DFT results

Formula	Symmetry	Case	Functional	Remark	Result	measured
CoCu2Ni3Sn2	Pm	+0.8% equibiaxial strain in (010)	DFT (PBEsol)	-	average volume per atom 12.9 Å3/atom	-
WMoN2	P-3m1	-0.5% uniaxial strain along [0001]	optB88-vdW	-	N(E) within ~0.2 eV of E_F 0.460 states/eV per atom; Fermi-surface average of v_F 7.040 10⁵ m/s; energy relative to the unstrained structure 0.536 meV per atom; stress along the uniaxial loading direction (positive for tension) -3.100 GPa	-
HSi3	-	2D form, ε_biax = +1% in plane	PET-MAD-S 1.6 (machine-learned potential)	without LO-TO splitting	highest-frequency Γ mode without LO–TO splitting 2160 cm^-1	-
AlCsHf2OS5	Amm2	-	DFT (PBE)	-	directionally averaged hole effective mass (harmonic mean) 0.880 mₑ	-
In3GaTe4	I422	-2.4% uniaxial strain along [001]	MACE-MPA-0 (machine-learned potential)	-	energy relative to the unstrained structure 2.778 meV per atom; stress along the uniaxial loading direction (positive for tension) -1.144 GPa	-
MoSeTe	R3m	-	r²SCAN+rVV10	-	theoretical minimum direct band gap 1.366 eV	-
rhombohedral elemental antimony	-	-0.5% equibiaxial strain in (0001)	revPBE+D3(BJ)	-	average volume per atom 28.8 Å3/atom	unstrained Sb (R-3m): volume = 29.96 Å³/atom (4 K, diffraction)
As5Ga6P	Cm	-	GW (G0W0@PBE)	-	theoretical minimum direct band gap 1.119 eV	-